[DFT-HSE06] ordered Cd₀.₅Zn₀.₅S in P3m1: theoretical band gap = 2.36 eV
[DD-r2SCANH] RbCsMgBrCl₃ in I4mm, +3% biaxial strain in (001), no Poisson relaxation: theoretical smallest direct gap = 7.789 eV
[DFT-HSE06] Pt₄Ni in C2/m (remark: doubtful: the cell isn't fully relaxed): theoretical band gap = 0.00 eV
[DFT-PBEsol] TiS₂ (titanium disulfide) in P4₂/mnm: lowest optical phonon at the zone centre (negative if imaginary) = 54.32 cm⁻¹
[DFT-PBEsol] Mg₄Zn₂S₃Se₃ in P3m1: static dielectric constant = 8.1
[DFT-PBEsol] In2Te in C2/m: lowest optical phonon at the zone centre (negative if imaginary) = 10.94 cm⁻¹
[DFT-PBEsol] double perovskite Ba₂MgTeO₆ (remark: without LO-TO splitting): highest zone-center phonon frequency = 714 cm-1; vs measured: highest zone-centre phonon 724 cm⁻¹ (powder, Raman)
[HSEsol] LaMnSi in P4/nmm: density of states within about 0.2 eV of the Fermi level = 0.551 states/eV per atom, spin polarisation near the Fermi level = -7.68 %, largest spin moment on one atom = 3.749 μB; vs measured: ordered moment 3.27 μB (powder, for Mn, 1.4 K, neutron diffraction)